First-principles data

| compound | space group | case | functional | remark | result | expt. |
|---|---|---|---|---|---|---|
| Cd3MnSe4 | Pmm2 | - | PBEsol | - | ΔEf -0.49 eV/atom | - |
| aluminium fluoride | Pm-3m | under biaxial strain of -0.75% in the (111) plane | PBEsol | - | elastic strain energy 1.143 meV atom⁻¹; average in-plane normal stress (+ tensile, − compressive) -1.607 GPa | - |
| PbBr2 | Cmce | -0.5% biaxial strain in the (001) plane | LDA | without LO-TO splitting | maximum zone-center phonon frequency (no LO-TO splitting) 157 cm-1 | - |
| ordered Sc0.5In0.5N | P-3m1 | - | PET-OMAD-S (machine-learned potential) | - | bulk modulus 187 GPa | - |
| ZnPbSeTe | P3m1 | - | WC | without LO-TO splitting | maximum zone-center phonon frequency (no LO-TO splitting) 222 cm-1 | - |
| goethite (HFeO2) | Pnma | uniaxial [100] strain of +1.5% | MACE-MPA-0 (machine-learned potential) | - | elastic strain energy 1.124 meV atom⁻¹; uniaxial stress (+ tensile, − compressive) 2.620 GPa | - |
| RuGe | F-43m | - | PBEsol | - | ΔEf 0.60 eV/atom | - |
| MgCu2-type CaAl2 | - | - | PW91 | - | near-Fermi-level density of states (DOS, window half-width ≈ 0.2 eV) 0.476 states/eV per atom | - |
| Li2Fe2CS | P4mm | - | PW91 | doubtful: it includes the strain energy of another functional's geometry | ΔEf -0.30 eV/atom | - |
| rock-salt yttrium nitride | Fm-3m | - | PBEsol | doubtful: the gap is so narrow that the bands may be crossed or inverted | theoretical bandgap energy 0.07 eV | band gap = 1.5 eV |
| orthorhombic dinickel silicide | - | biaxially strained by +3% in the (001) plane, cell otherwise fixed | PET-MAD-S 1.6 (machine-learned potential) | - | elastic strain energy 21.51 meV atom⁻¹; average in-plane normal stress (+ tensile, − compressive) 9.962 GPa | - |
| murdochite-type Ni6MnO8 | Fm-3m | - | HSEsol | not the ground state | highest spin moment of any atom 2.668 μB | - |
| CuAu-type In0.5Ga0.5As | - | under biaxial strain of +1.5% in the (001) plane | PET-MAD-S 1.6 (machine-learned potential) | - | minimum optical phonon frequency ω_min at the Γ point (imaginary modes negative) 68.35 cm-1 | - |
| MgZn3O4 | I-42m | - | PBE | without LO-TO splitting | maximum zone-center phonon frequency (no LO-TO splitting) 515 cm-1 | - |
| tetragonal BaTiO3 | P4mm | on the lattice of PbTiO3 | PBE | doubtful: it relaxed to a cell whose proportions differ from the given one's by over 8% | theoretical Eg (direct) 2.655 eV | unstrained BaTiO3 (tetragonal, P4mm): smallest direct gap = 3.05 eV (single crystal, 298 K, from k^2 extrapolation, optical absorption edge) |
| BiSbSe3 | R3m | - | PET-OMat-S+D3(BJ) (machine-learned potential) | without LO-TO splitting | maximum zone-center phonon frequency (no LO-TO splitting) 196 cm-1 | - |
| ordered In0.75Ga0.25Se | - | nanosheet, εyy = +4.8%, other strain components zero, y in-plane and ⊥ shortest lattice vector | PBE | - | E_vac − E_CBM 4.81 eV | - |
| SrMn4As6 | P-1 | - | PBE | - | net magnetization 0.73 μB per atom | - |
| AgCuI2 | P3m1 | - | r2SCAN | - | atomic volume 31.1 A^3/atom | - |
| ordered Sn0.2Si0.8C | R3m | +0.75% shear, axes [1-100] and [0001] | PBE | - | average nearest-neighbor distance 1.911 Å; smallest first-neighbour distance of tin 2.062 Å; longest Sn–X distance (X = first-shell neighbor) 2.214 Å | - |
| hexagonal lanthanum bromide | - | - | PBE | - | atomic volume 32.3 A^3/atom | volume = 30.98 Å³/atom (diffraction) |
| B2 rhodium aluminide | - | - | r2SCAN | - | near-Fermi-level density of states (DOS, window half-width ≈ 0.2 eV) 0.242 states/eV per atom; average band velocity magnitude at EF 6.126 10⁵ m/s; Hill-averaged shear modulus GH 106.4 GPa; VRH-averaged elastic modulus E 274.2 GPa; C11 331.1 GPa; C12 158.6 GPa | - |
| ordered Ga0.5Al0.5N | P3m1 | under biaxial strain of -2.4% in the (0001) plane | PBE | - | orientationally averaged effective hole mass (harmonic average) 0.697 m₀; elastic strain energy 18.34 meV atom⁻¹; average in-plane normal stress (+ tensile, − compressive) -11.23 GPa | - |
| ordered Ga0.5Al0.5As | P3m1 | under biaxial strain of -2% in the (0001) plane | GFN1-xTB (tight binding) | - | elastic strain energy 8.056 meV atom⁻¹; average in-plane normal stress (+ tensile, − compressive) -2.934 GPa | - |
| Pt3CoB4 | Pm | - | PBEsol | - | average distance from the Pt site to its 7 nearest neighbors 2.388 Å | - |
| Ni2MnIn | Fm-3m | - | PBEsol | doubtful: it includes the strain energy of another functional's geometry | ΔEf -0.06 eV/atom | formation enthalpy = -97.99 kJ/mol, or -0.2539 eV/atom (298 K, direct reaction calorimetry) |
| ordered InP0.2As0.8 | I-4 | - | MACE-MPA-0 (machine-learned potential) | - | minimum optical phonon frequency ω_min at the Γ point (imaginary modes negative) 62.42 cm-1 | - |
| lithium thioindate | P3m1 | - | LDA | - | Debye temperature ΘD from the average sound velocity 250.5 K | - |
| GdCrBi3 | Pbcm | - | PBE+U | - | unit-cell edge length a 13.12 Å; unit-cell parameter b 6.506 Å; c lattice constant 6.392 Å | - |
| In2GaSb3 | I-4m2 | - | LDA | - | bulk modulus 49 GPa | - |
| ordered Ba0.75Ca0.25Si2 | Cmmm | - | SevenNet-l3i5 (machine-learned potential) | - | atomic volume 24.6 A^3/atom | - |
| VMoN2 | P-6m2 | - | PBE+D2 | - | theoretical bandgap energy 0.00 eV | - |